First-principles data

NaPF6 [R-3], start: r²SCAN; G0W0 from r2SCAN; lowest direct Eg^QP (G0W0 from r2SCAN): 13.73 eV; lowest direct bandgap relative to the fundamental bandgap (one-shot GW from r2SCAN): 0.08 eV
KNaS [Pnma]; G0W0 from r2SCAN; lowest direct Eg^QP (G0W0 from r2SCAN): 4.68 eV; lowest direct bandgap relative to the fundamental bandgap (one-shot GW from r2SCAN): 0.00 eV
LiAgAl2S4 [Pc], start: r²SCAN; G0W0 from r2SCAN; lowest direct Eg^QP (G0W0 from r2SCAN): 4.69 eV; lowest direct bandgap relative to the fundamental bandgap (one-shot GW from r2SCAN): 0.18 eV
Na6BiH2Br [Fm-3m], start: r²SCAN; G0W0 from r2SCAN; lowest direct Eg^QP (G0W0 from r2SCAN): 2.82 eV; lowest direct bandgap relative to the fundamental bandgap (one-shot GW from r2SCAN): 0.00 eV
β-Li3VO4, start: r²SCAN; G0W0 from r2SCAN; lowest direct Eg^QP (G0W0 from r2SCAN): 7.05 eV; lowest direct bandgap relative to the fundamental bandgap (one-shot GW from r2SCAN): 0.07 eV [experiment: optical gap = 3.87 eV (single crystal, UV-visible transmission edge)]
LiCaP [Pnma], start: r²SCAN; G0W0 from r2SCAN; lowest direct Eg^QP (G0W0 from r2SCAN): 2.59 eV; lowest direct bandgap relative to the fundamental bandgap (one-shot GW from r2SCAN): 0.00 eV
Li10Ti3Si2O15 [Cmc21], start: r²SCAN; G0W0 from r2SCAN; lowest direct Eg^QP (G0W0 from r2SCAN): 7.58 eV; lowest direct bandgap relative to the fundamental bandgap (one-shot GW from r2SCAN): 0.00 eV
BPS4 [I-4], start: r²SCAN; G0W0 from r2SCAN; lowest direct Eg^QP (G0W0 from r2SCAN): 3.83 eV; lowest direct bandgap relative to the fundamental bandgap (one-shot GW from r2SCAN): 0.00 eV [experiment: BPS4 (alloy, Ibam): band gap = 3.3 eV (UV-vis-NIR spectroscopy)]
ZnAl2O4 spinel [Fd-3m]; G0W0 from r2SCAN; lowest direct Eg^QP (G0W0 from r2SCAN): 7.23 eV; lowest direct bandgap relative to the fundamental bandgap (one-shot GW from r2SCAN): 0.02 eV
NaZrNSe [Pmmn]; G0W0 from r2SCAN; lowest direct Eg^QP (G0W0 from r2SCAN): 2.53 eV; lowest direct bandgap relative to the fundamental bandgap (one-shot GW from r2SCAN): 0.00 eV
BaSnS2 [P21/c], start: r²SCAN; G0W0 from r2SCAN; lowest direct Eg^QP (G0W0 from r2SCAN): 2.94 eV; lowest direct bandgap relative to the fundamental bandgap (one-shot GW from r2SCAN): 0.14 eV [experiment: band gap = 2.4 eV (monoclinic)]
Li2SiO3 [Cmc21]; G0W0 from r2SCAN; lowest direct Eg^QP (G0W0 from r2SCAN): 9.35 eV; lowest direct bandgap relative to the fundamental bandgap (one-shot GW from r2SCAN): 0.36 eV
KCaBi [P4/nmm], start: r²SCAN; G0W0 from r2SCAN; lowest direct Eg^QP (G0W0 from r2SCAN): 2.05 eV; lowest direct bandgap relative to the fundamental bandgap (one-shot GW from r2SCAN): 0.14 eV
Ba2LuNbO6 [P21/c]; G0W0 from r2SCAN; lowest direct Eg^QP (G0W0 from r2SCAN): 4.51 eV; lowest direct bandgap relative to the fundamental bandgap (one-shot GW from r2SCAN): 0.16 eV
BaSrGeO4 [Pnma], start: r²SCAN; G0W0 from r2SCAN; lowest direct Eg^QP (G0W0 from r2SCAN): 6.68 eV; lowest direct bandgap relative to the fundamental bandgap (one-shot GW from r2SCAN): 0.00 eV
palmierite-type Ba3Nb2O8 [R-3m], start: r²SCAN; G0W0 from r2SCAN; lowest direct Eg^QP (G0W0 from r2SCAN): 6.71 eV; lowest direct bandgap relative to the fundamental bandgap (one-shot GW from r2SCAN): 0.09 eV
SnF4 [I4/mmm]; G0W0 from r2SCAN; lowest direct Eg^QP (G0W0 from r2SCAN): 7.88 eV; lowest direct bandgap relative to the fundamental bandgap (one-shot GW from r2SCAN): 0.18 eV
Cs2ThCl6 [P-3m1], start: r²SCAN; G0W0 from r2SCAN; lowest direct Eg^QP (G0W0 from r2SCAN): 7.91 eV; lowest direct bandgap relative to the fundamental bandgap (one-shot GW from r2SCAN): 0.00 eV
Lu2NbO5(OH) [P2/c], start: r²SCAN; G0W0 from r2SCAN; lowest direct Eg^QP (G0W0 from r2SCAN): 5.97 eV; lowest direct bandgap relative to the fundamental bandgap (one-shot GW from r2SCAN): 0.06 eV
Cs2KP [P63/mmc]; G0W0 from r2SCAN; lowest direct Eg^QP (G0W0 from r2SCAN): 1.02 eV; lowest direct bandgap relative to the fundamental bandgap (one-shot GW from r2SCAN): 0.18 eV
LaLuS3 [Cmcm], start: r²SCAN; G0W0 from r2SCAN; lowest direct Eg^QP (G0W0 from r2SCAN): 2.42 eV; lowest direct bandgap relative to the fundamental bandgap (one-shot GW from r2SCAN): 0.42 eV
Ge3N4 [C2/m], start: r²SCAN; G0W0 from r2SCAN; lowest direct Eg^QP (G0W0 from r2SCAN): 2.96 eV; lowest direct bandgap relative to the fundamental bandgap (one-shot GW from r2SCAN): 0.14 eV
Li3Nd2LuSe2S4 [P-3m1], start: r²SCAN; G0W0 from r2SCAN (remark: 4f levels left out); lowest direct Eg^QP (G0W0 from r2SCAN): 3.94 eV; lowest direct bandgap relative to the fundamental bandgap (one-shot GW from r2SCAN): 0.97 eV
RbNa2LiBe2F8 [P-3m1]; G0W0 from r2SCAN; lowest direct Eg^QP (G0W0 from r2SCAN): 12.44 eV; lowest direct bandgap relative to the fundamental bandgap (one-shot GW from r2SCAN): 0.05 eV
MgTeO3 [R-3], start: r²SCAN; G0W0 from r2SCAN; lowest direct Eg^QP (G0W0 from r2SCAN): 6.10 eV; lowest direct bandgap relative to the fundamental bandgap (one-shot GW from r2SCAN): 0.39 eV
corundum-type Mg4Ta2O9, start: r²SCAN; G0W0 from r2SCAN; lowest direct Eg^QP (G0W0 from r2SCAN): 6.94 eV; lowest direct bandgap relative to the fundamental bandgap (one-shot GW from r2SCAN): 0.00 eV
HfGeTe4 [Cmc21], start: r²SCAN; G0W0 from r2SCAN; lowest direct Eg^QP (G0W0 from r2SCAN): 0.93 eV; lowest direct bandgap relative to the fundamental bandgap (one-shot GW from r2SCAN): 0.08 eV
gamma-Sr2GeSe4, start: r²SCAN; G0W0 from r2SCAN; lowest direct Eg^QP (G0W0 from r2SCAN): 3.32 eV; lowest direct bandgap relative to the fundamental bandgap (one-shot GW from r2SCAN): 0.00 eV [experiment: band gap = 2.0 eV (optical)]
LuHf2TaO8 [P2]; G0W0 from r2SCAN; lowest direct Eg^QP (G0W0 from r2SCAN): 6.07 eV; lowest direct bandgap relative to the fundamental bandgap (one-shot GW from r2SCAN): 0.01 eV
ZnBe3O4 [Pmn21]; G0W0 from r2SCAN; lowest direct Eg^QP (G0W0 from r2SCAN): 7.60 eV; lowest direct bandgap relative to the fundamental bandgap (one-shot GW from r2SCAN): 0.00 eV
PdSc2O2S2 [C2/m]; G0W0 from r2SCAN; lowest direct Eg^QP (G0W0 from r2SCAN): 2.02 eV; lowest direct bandgap relative to the fundamental bandgap (one-shot GW from r2SCAN): 0.21 eV
Cu2GaAlSe4 [Pc], start: r²SCAN; G0W0 from r2SCAN; lowest direct Eg^QP (G0W0 from r2SCAN): 1.27 eV; lowest direct bandgap relative to the fundamental bandgap (one-shot GW from r2SCAN): 0.00 eV